First-principles data

Q: What does MACE-MPA-0 (machine-learned potential) give for IrPt3Si4 [Pm] (-2.25% biaxial strain in the (001) plane)?
A: The energy relative to the unstrained cell is 15.01 meV/atom and the mean in-plane stress, positive in tension is -7.335 GPa.

Task: estimate the GGA-PBEsol result for Cu$_2$GaAlO$_4$ [P2/m, No. 10].
Answer: lowest optical phonon at the zone centre (negative if imaginary) 82.95 cm⁻¹, mean electronic relative permittivity 5.774 and long-wavelength refractive index (mean over directions) 2.403

Task: estimate the GGA-PBEsol result for PbGe [F$\bar{4}$3m, No. 216] (on the lattice of SnGe).
Answer: bulk modulus 66 GPa

Q: What does LDA give for h-BN [P6$_3$/mmc, No. 194]?
A: The volume is 8.7 Å³ per atom.
Experimentally, BN (P63/mmc) has a volume of 9.04 Å³/atom (diffraction).

Task: estimate the PBE+D3(BJ) result for WMoS2Se2 [P-6m2] (+3% biaxial strain in the (0001) plane, other dimensions held).
Answer: mean distance to the nearest neighbour 2.491 Å, shortest distance from W to its first shell of neighbours 2.543 Å and longest distance from W to its first shell of neighbours 2.543 Å

Task: estimate the GGA-PBEsol result for MoIrSi [F$\bar{4}$3m, No. 216].
Answer: elastic constant C44 85.81 GPa, Poisson's ratio (Hill average) 0.365, longitudinal speed of sound in a polycrystal 5.552 km/s, transverse speed of sound in a polycrystal 2.560 km/s and elastic Debye temperature 338.7 K

Q: What does PBE+D3(BJ) give for ordered ZnSe$_{0.8}$Te$_{0.2}$ [I$\bar{4}$m2, No. 119] (-2% biaxial strain in the (100) plane)?
A: The energy relative to the unstrained cell is 6.760 meV/atom and the mean in-plane stress, positive in tension is -2.262 GPa.

Task: estimate the SevenNet-0 (machine-learned potential) result for Cr$_2$SbTe [P$\bar{6}$m2, No. 187] (-2.4% biaxial strain in the (0001) plane).
Answer: volume 21.4 Å³ per atom

Q: What does GGA-PBEsol give for K$_6$CSe [R$\bar{3}$m, No. 166]?
A: The formation energy is 0.25 eV per atom.

Q: What does GGA-PBEsol give for sinoite (Si$_2$N$_2$O)?
A: The hole mass (harmonic mean over directions) is 2.046 m_e.

Task: estimate the GGA-PBEsol result for In2Ga3AlAs6 [Cm] (+2% uniaxial strain along [100]).
Answer: longest distance from As to its first shell of neighbours 2.648 Å and mean transverse strain -0.433 %

Task: estimate the r2SCAN+rVV10 result for TaWS$_2$Se$_2$ [P3m1, No. 156] (+1.5% biaxial strain in the (0001) plane).
Answer: energy relative to the unstrained cell 6.913 meV/atom and mean in-plane stress, positive in tension 3.648 GPa

Q: What does GGA-PBEsol give for Cu$_2$CdHfO$_4$ [P$\bar{3}$m1, No. 164]?
A: The density of states within about 0.2 eV of the Fermi level is 0.450 states/eV per atom and the largest spin moment on one atom is 0.002 μB.

Task: estimate the PET-OMat-S (machine-learned potential) result for Fe8Co5Pd3 [Cmm2] (+1.5% biaxial strain in the (001) plane).
Answer: energy relative to the unstrained cell 4.405 meV/atom and mean in-plane stress, positive in tension 3.692 GPa

Task: estimate the HSE06@PBE result for ordered AlSe$_{0.5}$S$_{0.5}$ [Pmn2$_1$, No. 31] (+1% uniaxial strain along [001]).
Answer: calculated band gap 2.47 eV

Task: estimate the GGA-PBE result for CaCu5-type NdPt$_5$.
Answer: volume 18.8 Å³ per atom
As measured, it has a volume of 18.12 Å³/atom (diffraction).

Task: estimate the LDA result for ordered Sc$_{0.6}$In$_{0.4}$N [I4/mmm, No. 139].
Answer: calculated band gap 0.42 eV

Q: What does HSE06@PBE give for 4H-ZnS [P63mc]?
A: The calculated band gap is 3.60 eV.
Experiment gives ZnS (P63mc) a band gap of 3.85 eV (4H).

Task: estimate the LDA result for tetragonal scheelite NaO$_4$I (-1.5% biaxial strain in the (001) plane) (remark: doubtful).
Answer: hole mass (harmonic mean over directions) 7.457 m_e

Q: What does r²SCAN give for a sheet of WS2?
A: The mean in-plane Young's modulus of the sheet is 148.1 N/m.

Q: What does GGA-PBEsol give for CsRbPb2I6 [P4/mmm]?
A: The hole mass (harmonic mean over directions) is 0.107 m_e.

Task: estimate the LDA result for Al3Cu3MoW [Pmm2] (+1.6% uniaxial strain along [100]).
Answer: density of states within about 0.2 eV of the Fermi level 0.516 states/eV per atom

Q: What does GGA-PBE give for an ultrathin sheet of Sb$_2$Te$_3$ (-2% biaxial strain in its plane)?
A: The lowest optical phonon at the zone centre (negative if imaginary) is 44.94 cm⁻¹.

Task: estimate the GGA-PBE result for YScInN3 [Imm2].
Answer: shear modulus (Hill average) 95.03 GPa, Young's modulus (Hill average) 239.6 GPa, Poisson's ratio (Hill average) 0.261, longitudinal speed of sound in a polycrystal 6.920 km/s and transverse speed of sound in a polycrystal 3.938 km/s

Task: estimate the r²SCAN result for Ti2TaNbAl12 [Pmmm] (+2% uniaxial strain along [100]).
Answer: volume 15.8 Å³ per atom

Q: What does GGA-PBEsol give for TiRuIrAl [P4mm, No. 99] (-1.5% uniaxial strain along [001])?
A: The lattice constant a is 3.055 Å, the lattice constant c is 5.888 Å, the density is 11.13 g/cm³, the mean distance to the nearest neighbour is 2.597 Å, the shortest distance from Ir to its first shell of neighbours is 2.621 Å and the longest distance from Ir to its first shell of neighbours is 3.055 Å.

Q: What does GGA-PBE give for CsKH$_6$GeO$_6$ [R3, No. 146]?
A: The calculated smallest direct gap is 3.914 eV.

Task: estimate the GGA-PBE result for YScGaN$_3$ [P3m1, No. 156].
Answer: hole mass (harmonic mean over directions) 0.635 m_e

Task: estimate the MACE-MPA-0 (machine-learned potential) result for Mn [Im-3m] (remark: not the ground state).
Answer: bulk modulus 115 GPa
Experimentally, Mn (cubic, I-43m) has a bulk modulus of 125 GPa (293 K, adiabatic).

Q: What does GGA-PBE give for LiAgB2C2 [P-3m1]?
A: The lattice constant a is 2.783 Å, the lattice constant c is 7.925 Å, the density is 5.011 g/cm³ and the mean distance to the nearest neighbour is 1.917 Å.

Task: estimate the GGA-PBEsol result for In2GeSiO7 [Cm].
Answer: calculated smallest direct gap 2.565 eV

Q: What does GGA-PBEsol give for Pb$_2$TiHfO$_6$ [Amm2, No. 38] (at 6 GPa)?
A: The mean electron effective mass is 0.43 electron masses.